cadmium sulphide (CdS) (P63mc) by RPBE → volume 27.2 Å³/atom [expt.: CdS (F-43m): volume 24.81 Å³/atom (diffraction)]